{"compound": "BeCl2", "space_group": "I-43m", "measured": "BeCl2 (Ibam): volume 22.58 Å³/atom (diffraction)", "method": "r²SCAN0", "volume [Å³ per atom]": 73.3}
{"compound": "Hf3Ge2O10", "space_group": "P1", "system": "no spin", "method": "GGA-PBE", "formation energy [eV per atom]": -2.61}
{"compound": "Sr2CoTcO6", "space_group": "P-1", "method": "a test of r²SCAN+U's magnetic order (no splitting calculated)", "mean altermagnetic splitting in HSE06 [eV]": 0.000}
{"compound": "double perovskite Ba2YbTaO6", "measured": "volume 14.77 Å³/atom (diffraction)", "method": "r²SCAN", "volume [Å³ per atom]": 14.8}
{"compound": "CuIn2TiO6", "space_group": "Pmma", "method": "r²SCAN+U", "calculated band gap [eV]": 1.17}
{"compound": "K3Fe2Br2Cl7", "space_group": "C2/m", "method": "r²SCAN+U+rVV10", "density [g/cm³]": 2.93, "energy above competing phases [meV/atom]": 20}
{"compound": "LiHf2PTe2", "space_group": "P-3m1", "method": "r²SCAN", "net magnetic moment [μB per atom]": 0.00}
{"compound": "Ti2TaB6", "space_group": "R-3m", "method": "GGA-PBE", "net magnetic moment [μB per atom]": 0.00}
{"compound": "CaBiO2Cl", "space_group": "Amm2", "method": "r²SCAN+rVV10", "calculated band gap [eV]": 2.44}
{"compound": "CsKCo2O5", "space_group": "R-3m", "method": "r²SCAN+U", "volume [Å³ per atom]": 17.2}
{"compound": "AgRuF4", "space_group": "P2_1/c", "method": "r²SCAN+rVV10", "remark": "the magnetic order is undecided", "largest atomic moment [μB]": 0.61, "magnetisation [T]": 0.15, "lead of parallel spins over the best other order [meV per magnetic atom]": 0.0}
{"compound": "Gd2TlN", "space_group": "P63/mmc", "method": "r²SCAN", "calculated band gap [eV]": 0.00}
{"compound": "MoSb2O6", "space_group": "Pc", "system": "non-spin-polarized", "method": "r²SCANh", "calculated band gap [eV]": 2.72}
{"compound": "Mg3TeSe2", "space_group": "R3m", "method": "HSEsol", "formation energy [eV per atom]": -1.26}
{"compound": "Li3In2GaSn3", "space_group": "Imm2", "method": "r²SCAN", "volume [Å³ per atom]": 24.1}
{"compound": "MnClF", "space_group": "Pmn21", "method": "r²SCAN+U+rVV10", "formation energy [eV per atom]": -2.24}
{"compound": "RaRuPdSb2", "space_group": "P4/nmm", "method": "r²SCAN", "shear modulus [GPa]": 22, "Young's modulus [GPa]": 57}
{"compound": "Hf4Zr2N", "space_group": "C2/m", "method": "r²SCAN", "density [g/cm³]": 10.79, "cohesive energy [eV/atom]": 6.54, "states at Fermi level [per eV per atom]": 0.688}
{"compound": "Fe6O5Cl8", "space_group": "Cm", "method": "r²SCAN+U", "formation energy [eV per atom]": -1.29}
{"compound": "Ta3NbIrPt3", "space_group": "Pmm2", "system": "non-spin-polarized", "method": "GGA-PBE", "calculated band gap [eV]": 0.00}
{"compound": "BiSeI", "space_group": "P3m1", "measured": "BiSeI (Pnma): smallest direct gap 1.39 eV (film, room-temperature photoluminescence peak), band gap 1.31 eV (single crystal, optical measurement), density 7.16 g/cm³ (298 K, X-ray)", "method": "HSE06+D3", "calculated least direct gap [eV]": 1.95, "calculated band gap with spin-orbit coupling [eV]": 0.75, "density [g/cm³]": 7.09, "energy above competing phases [meV/atom]": 25}
{"compound": "ZrTiSe4S2", "space_group": "Pm", "method": "vdW-DF-cx", "formation energy [eV per atom]": -1.06}
{"compound": "ZrCo3Ni2", "space_group": "P6/mmm", "method": "GGA-PBE", "volume [Å³ per atom]": 12.9}
{"compound": "perovskite LuGaO3", "method": "GGA-PBE", "calculated least direct gap [eV]": 3.57}
{"compound": "LaNbO4 (lanthanum niobate)", "space_group": "I4_1/a", "measured": "LaNbO4 (monoclinic, C2/c): density 5.906 g/cm³ (powder, X-ray density, XRD unit cell)", "method": "r²SCAN", "density [g/cm³]": 5.78, "energy above competing phases [meV/atom]": -83, "cohesive energy [eV/atom]": 7.05}
{"compound": "TiMnB4", "space_group": "P6/mmm", "method": "r²SCAN", "remark": "the magnetic order is undecided", "largest atomic moment [μB]": 3.19, "magnetisation [T]": 0.65, "size of the spin polarisation at Fermi level [%]": 35, "lead of parallel spins over the best other order [meV per magnetic atom]": 0.5}
{"compound": "FeWO4 (iron(II) tungstate)", "space_group": "P-1", "measured": "FeWO4 (ferberite, P2/c): density 7.51 g/cm³ (298 K)", "method": "r²SCAN+U", "density [g/cm³]": 6.68, "energy above competing phases [meV/atom]": 65}
{"compound": "Fe2RhSi", "space_group": "F-43m", "method": "r²SCAN", "density [g/cm³]": 8.39, "energy above competing phases [meV/atom]": 33, "cohesive energy [eV/atom]": 5.27, "states at Fermi level [per eV per atom]": 0.37}
{"compound": "NaMnSi", "space_group": "P4/nmm", "method": "r²SCAN", "volume [Å³ per atom]": 20.1}
{"compound": "RbNaPtC2", "space_group": "P21/m", "method": "r²SCAN+rVV10", "shear modulus [GPa]": 21, "Young's modulus [GPa]": 55}
{"compound": "Rb2NbClF6", "space_group": "Fmm2", "method": "HSE", "calculated least direct gap [eV]": 5.00}
{"compound": "Ba3Cr4Mn2As6", "space_group": "I4/mmm", "method": "GGA-PBE", "density [g/cm³]": 5.95, "energy above competing phases [meV/atom]": 8, "cohesive energy [eV/atom]": 3.75, "states at Fermi level [per eV per atom]": 0.52}